PBE run on PtIrO₄ (space group Cmmm, No. 65) finished: DOS near E_F (about ±0.2 eV) = 0.698 states/eV per atom
PBEsol run on CsGeI3 (space group R3m) finished: computed bandgap energy = 0.54 eV; vs experimental value: band gap = 1.6 eV
PBEsol run on TiIrSi (space group Pnma), (010) surface, 3.8 Å film finished: work function = 4.64 eV
PBEsol run on CrTiN₂ (space group P4/mmm, No. 123), (110) slab, thickness t = 8.3 Å finished: surface energy γ = 1.39 J/m^2
LDA run on awaruite (FeNi₃), (111) slab, thickness t = 6.1 Å (remark: doubtful: it includes the strain energy of another functional's geometry) finished: surface energy γ = 2.58 J/m^2
SevenNet-l3i5 (machine-learned potential) run on VCr2O6 (space group P42/mnm), (001) surface, 4.3 Å film finished: surface energy γ = 1.76 J/m^2
rSCAN run on RuNi₃Si₈ (space group Pm-3m, No. 221) finished: DOS near E_F (about ±0.4 eV) = 0.222 states/eV per atom
MS2 run on tetragonal germanium(IV) sulfide (space group I-42d, No. 122) finished: computed bandgap energy = 2.89 eV; vs experimental value: GeS2 (phase not stated): band gap = 3.4 eV
MACE-MPA-0 (machine-learned potential) run on Al₂Ni (space group P-3m1, No. 164), (11-20) slab, thickness t = 11.1 Å finished: surface energy γ = 1.27 J/m^2
PBE run on ordered Hf₀.₅Ti₀.₅Si₃O₈ (space group C2, No. 5) (remark: doubtful: it includes the strain energy of another functional's geometry) finished: alloy formation enthalpy from the C2 parent compounds TiSi₃O₈ and HfSi₃O₈ = -0.818 meV per atom
PBE run on GeSb₂SeTe₃ (space group R3m, No. 160), V(Sb)⁰ defect (site 1 of 2), 28-site supercell, all Δμ = 0 relative to the elemental phases (remark: doubtful: it includes the strain energy of another functional's geometry) finished: formation energy E_f = 1.42 eV
MACE-MPA-0 (machine-learned potential) run on W₂Mo₂TaY (space group Imm2, No. 44) finished: cell volume per atom = 18.5 Å³/atom